Computed values

With DFT-PBEsol, we obtain for NbBiK2O6 in Fm-3m, No. 225 a volume per atom of 13.5 A^3/atom.
With DFT-PBE, we obtain for NiRuGeSi in Pm, No. 6 a volume per atom of 13.7 A^3/atom.
With DFT-PBEsol, we obtain for ZnCu3Ce2 in Cm, No. 8 a volume per atom of 17.7 A^3/atom.
With MACE-MPA-0 (machine-learned potential), we obtain for M-type LuTaO4 in C2/c a volume per atom of 12.0 A^3/atom. Measurements on LuTaO4 (P2/c) find a volume of 11.92 Å³/atom (diffraction).
Calculations on Fe4NbTi in P63mc, No. 186 with PET-OMat-S (machine-learned potential) yield a volume per atom of 12.9 A^3/atom.
Calculations on trigonal NbLiO3 with SevenNet-0+D3(BJ) (machine-learned potential) yield a volume per atom of 10.8 A^3/atom. As measured, it has a volume of 10.62 Å³/atom (293 K, diffraction).
Calculations on ordered Ga0.2Al0.8P in I-4, No. 82 with SevenNet-0 (machine-learned potential) yield a volume per atom of 20.9 A^3/atom.
With DFT-PBEsol, we obtain for BaTeS2 in P-421m a volume per atom of 25.5 A^3/atom.
With MACE-MPA-0 (machine-learned potential), we obtain for Al2Ga3InAs2Sb4 in Cm, No. 8 a volume per atom of 28.7 A^3/atom.
Calculations on ordered Li2La2Si2.5Ge0.5 in Cm, No. 8 with DFT-PBEsol yield a volume per atom of 20.4 A^3/atom.
Calculations on WSTe in R3m, No. 160 with PBE+D3(BJ) yield a volume per atom of 20.6 A^3/atom.
Calculations on Na2BaSnO4 in P-1 with MACE-MPA-0 (machine-learned potential) yield a volume per atom of 16.1 A^3/atom.
Calculations on ordered Ta0.5Nb0.5Sb in Imm2, No. 44 with DFT-PBEsol yield a volume per atom of 20.7 A^3/atom.
With DFT (r2SCAN), we obtain for SnSi2N4 in Pm a volume per atom of 12.1 A^3/atom.
Calculations on CoPt2NiSi2 in R3m with DFT-PBEsol yield a volume per atom of 13.5 A^3/atom.
With PW91, we obtain for Li2SiO3 in Cmc21 a volume per atom of 10.2 A^3/atom. Experimentally, it has a volume of 9.83 Å³/atom (298 K, diffraction).